DFT results

Zn3SeTe2 [C222] / Stillinger-Weber (force field) (remark: doubtful: it relaxed to a cell whose proportions differ from the given one's by over 8%) / Voigt–Reuss–Hill shear modulus 19.17 GPa / Young's modulus (Voigt–Reuss–Hill average) 53.47 GPa / isotropic Poisson ratio (VRH) 0.395 / longitudinal acoustic velocity (polycrystalline average) 4.324 km/s / polycrystalline shear wave velocity 1.801 km/s / ΘD (elastic) 207.9 K
hcp lanthanum metal, started as hcp / WC / mean atomic volume 35 A^3/atom; vs experiment: La (Fm-3m): volume 37.30 Å³/atom (diffraction)
titanium vanadium germanide TiVGe2 [Pmm2] / r2SCAN meta-GGA / density of states N(E) averaged over approximately EF ± 0.2 eV 0.597 states/eV per atom / Fermi-surface average of vF 4.420 10⁵ m/s
CdSnSTe [P4/mmm] / r2SCAN meta-GGA / formation energy per atom -0.3 eV/atom
C1b MnPtSn, +1% biaxial strain in the (111) plane / SevenNet-0 (machine-learned potential) / mean atomic volume 20 A^3/atom; vs experiment: unstrained MnPtSn (F-43m): volume 20.47 Å³/atom (diffraction)
manganese copper cobalt germanide Mn2CuCoGe2 [P-6m2], +1.6% uniaxial strain along [1-100], other dimensions held / DFT (PBE) / net magnetization 1.0 μB per atom
ordered In0.5Ga0.5N [P-4m2] / DFT-LDA / Voigt–Reuss–Hill shear modulus 70.99 GPa / Young's modulus (Voigt–Reuss–Hill average) 185.7 GPa / second-order elastic constant C11 283.1 GPa / second-order elastic constant C12 64.16 GPa / second-order elastic constant C13 133.9 GPa
Sn4SSe6Te [Pm] / PBE+D3(BJ) / mean bond length between the Sn site and its 6 nearest neighbours 2.745 Å
rubidium potassium iron fluoride RbKFe2F6 [P4/mmm] / r2SCAN meta-GGA / maximum local spin moment 3.670 μ_B
lead strontium platinum oxide PbSrPt2O6 [P-6m2], on the lattice of BaSrPt2O6 / DFT (PBEsol) / theoretical direct band gap 1.470 eV
Au2InAl3 [Fmm2] / LDA (VWN) / density of states N(E) averaged over approximately EF ± 0.2 eV 0.355 states/eV per atom
ordered Hf0.25Ti0.75O2 [Cmmm], +1% uniaxial strain along [100] / DFT (PBE) / hole effective mass mh* harmonically averaged over directions 3.111 m0 / elastic strain energy 1.132 meV/atom / tension-positive uniaxial stress 3.529 GPa
delafossite copper tantalum nitride [R-3m] / r2SCAN meta-GGA (remark: doubtful) / electron effective mass 0.35 m0
ordered Al0.75In0.25P [P-43m], on the lattice of InGa3P4 / HSEsol / theoretical bandgap energy 2.3 eV
MgZnO2 [I-42d], +1% biaxial strain in the (100) plane / MACE-MPA-0 (machine-learned potential) / mean atomic volume 12 A^3/atom
hafnium zirconium nitride Hf5ZrN6 [C2/m], -3% biaxial strain in the (001) plane / DFT (PBEsol) / theoretical bandgap energy 0.0 eV